Benchmark for johannsenite (CaMnSi2O6)

Formation energy: calculated: GGA-PBE -2.592 eV/atom; r²SCAN -2.944 eV/atom; r2SCAN+U -3.042 eV/atom; r2SCAN+U+rVV10 -3.035 eV/atom; HSE -2.842 eV/atom | measured: -2947.2 kJ/mol, or -3.0546 eV/atom (formation enthalpy, clinopyroxene, 298 K)
Volume: calculated: r2SCAN+U 11.57 Å³/atom; GGA-PBE 11.93 Å³/atom; HSE 11.67 Å³/atom; r2SCAN+U+rVV10 11.43 Å³/atom; r²SCAN 11.52 Å³/atom | measured: 11.48 Å³/atom (diffraction); 11.65 Å³/atom (diffraction); 11.65 Å³/atom (diffraction)
Density: calculated: HSE 3.52 g/cm³; r²SCAN 3.56 g/cm³; GGA-PBE 3.44 g/cm³; r2SCAN+U+rVV10 3.59 g/cm³; r2SCAN+U 3.55 g/cm³ | measured: 3.522 g/cm³ (johannsenite, from X-ray cell); 3.45 g/cm³ (johannsenite); 3.56 g/cm³ (johannsenite); 3.52 g/cm³ (johannsenite)
Bulk modulus: calculated: HSE 97 GPa; r2SCAN+U 107 GPa; r²SCAN 108 GPa | measured: 97.3 GPa (single crystal, high-pressure single-crystal X-ray diffraction)